First-principles data

formula & symmetry & case & expt. & method & remark & result \\
\hline
Hf$_{4}$NiPtSi$_{6}$ & Fmm2 & - & - & optPBE-vdW & - & average volume per atom 16.4 Å3/atom \\
LaMnSiN & P4/nmm & - & - & DFT-r2SCAN & - & cell parameter a 3.835 Å; c lattice constant 8.666 Å \\
Rb$_{2}$NaMnO$_{4}$(010) surface & P2$_{1}$/m & 14.9-Å-thick slab & - & DFT-PBEsol & - & net spin moment 0.25 μ_B/atom \\
Cs$_{4}$RuO$_{4}$(010) surface & C2/m & 9.9-Å-thick slab & - & DFT-HSE06 & - & mean NN distance 2.290 Å; separation of the film's two opposite outermost atomic planes 9.074 Å; minimum nearest-neighbour distance 1.802 Å \\
ordered InP$_{0.4}$As$_{0.6}$ & C2 & - & - & DFT-HSE06 & - & E$_{form}$ -0.35 eV per atom \\
Rb2AgRhCl6 & P-3m1 & - & - & DFT-PBEsol & - & lowest optical phonon frequency at Γ (imaginary shown as negative) 47.92 cm⁻¹ \\
Ti$_{3}$Ta$_{4}$NbC$_{4}$ & P3m1 & tungsten at the niobium position, substituted fraction x = 1/4 & - & DFT-r2SCAN & - & cell parameter a 3.087 Å; c lattice constant 19.68 Å; ⟨d⟩ from the doped site to its 3 NNs 2.138 Å; atomic volume change ΔΩ/Ω$_{0}$ -0.506 % \\
ZrSe2I2 & C2/m & sheet, 3 layers & - & rVV10 & - & E$_{vac}$ − E$_{CBM}$ 4.71 eV \\
TiNiPt2Al2 & Pm & - & - & HSEsol & - & calculated band gap 0.00 eV \\
ZnRhF$_{6}$ & R$\bar{3}$ & - & - & DFT-PBEsol & - & net spin moment 0.12 μ_B/atom \\
MnCo$_{4}$Ni$_{8}$(100) surface & C2/m & 3.9-Å-thick slab & - & DFT-r2SCAN & - & E$_{vac}$ − E$_{F}$ 4.21 eV \\
ordered Mg$_{0.5}$Zn$_{0.5}$S(110) surface & I$\bar{4}$2d & 5.9-Å-thick slab & - & PET-OMAD-S (machine-learned potential) & - & surface formation energy 0.58 J m⁻² \\
LiTi$_{3}$Co$_{8}$Si$_{4}$ & Pm$\bar{3}$m & - & - & PET-OMat-S (machine-learned potential) & - & average volume per atom 11.5 Å3/atom \\
ordered CdS$_{0.2}$Te$_{0.8}$(010) surface & Cm & 4.5-Å-thick slab & - & DFT-HSE06 & - & IP 5.99 eV \\
ZrTeSe4 & P2/m & sheet, 2 layers & - & rev-vdW-DF2 & - & cleaving energy 0.31 J m⁻² \\
TiWSi$_{4}$ & C2/m & - & - & PET-OMat-S (machine-learned potential) & - & average volume per atom 14.4 Å3/atom \\
Zr$_{4}$Ru & I4/m & neutral ruthenium-on-zirconium antisite defect, simulation box of 25 atoms & - & DFT-r2SCAN & - & avg. 1NN radial relaxation around the defect (+ outward, − inward) -0.054 Å; maximum atomic displacement in the host lattice 0.215 Å \\
Ta2CrS5Se & Cm & - & - & r2SCAN+D3(BJ) & - & net spin moment 0.22 μ_B/atom \\
WSSe & Pm & 2D form, 1 layer thick & WSSe (P3m1): optical gap = 1.89 eV (film, 1 layer, 4 K, reflectance contrast and photoluminescence) & TASK & - & calculated band gap 1.88 eV \\
YNi$_{3}$ & C2/m & tantalum at the yttrium position (16-fold site), substituted fraction x = 1/9 & - & DFT-r2SCAN & - & ΔE$_{sub}$ 0.96 eV \\
MgPt$_{8}$ & I4/mmm & - & - & PET-OMAD-S (machine-learned potential) & - & lowest optical phonon frequency at Γ (imaginary shown as negative) 98.09 cm⁻¹ \\
BaCaGeS4 & P21/m & N substituting for S (site 1 of 3), 1 in 16 & - & HISS & - & calculated largest E$_{g}$ near the Fermi energy 2.748 eV; calculated HOMO-LUMO energy gap ΔE$_{HL}$ 2.748 eV; cell spin magnetic moment 1 μ_B; maximum site-projected spin moment 0.663 μ_B \\
Hf$_{2}$ZrIrN(110) surface & Cmcm & 12.4-Å-thick slab & - & r2SCAN+rVV10+SOC & - & calculated band gap 0.00 eV \\
BaCaPb & Pnma & - & - & DFT-r2SCAN & - & calculated largest E$_{g}$ near the Fermi energy 0.520 eV; calculated HOMO-LUMO energy gap ΔE$_{HL}$ 0.520 eV \\
SnGeSi$_{10}$ & Pmm2 & cobalt at the silicon position (site 7 of 10), substituted fraction x = 1/20 & - & SCAN+rVV10 & doubtful: it includes the strain energy of another functional's geometry & ΔE$_{sub}$ 1.84 eV \\
YSc$_{4}$AlN$_{6}$ & Cm & selenium at the nitrogen position (next to 1 Al, 3 Sc and 2 Y), substituted fraction x = 1/12 & - & DFT-r2SCAN & - & ΔE$_{sub}$ 3.17 eV \\
ScRhZn$_{4}$ & F$\bar{4}$3m & neutral boron in an interstitial position, 24-atom simulation cell, with respect to the elemental phases & - & r2SCAN+SOC & - & E$_{form}$ 2.84 eV \\
CuAl$_{5}$(110) surface & Pmmm & 11.2-Å-thick slab & - & DFT (LDA) & - & E$_{vac}$ − E$_{F}$ 4.29 eV \\
Au$_{3}$Sn$_{2}$Ge$_{2}$ & C2/m & - & - & DFT-r2SCAN & - & minimum nearest-neighbour distance 2.493 Å \\
In2B2As3Sb & P1 & - & - & HSE03 & - & calculated band gap 0.00 eV \\
Ca$_{3}$Pt$_{2}$Ga$_{9}$ & C2/m & magnesium at the calcium position (16-fold site), substituted fraction x = 1/6 & - & N12 & - & average DOS within approximately ±0.4 eV of the Fermi level 0.322 states/eV per atom \\
V$_{2}$WMoSi$_{8}$ & P2/m & - & - & BLYP & - & average DOS within approximately ±0.4 eV of the Fermi level 0.329 states/eV per atom \\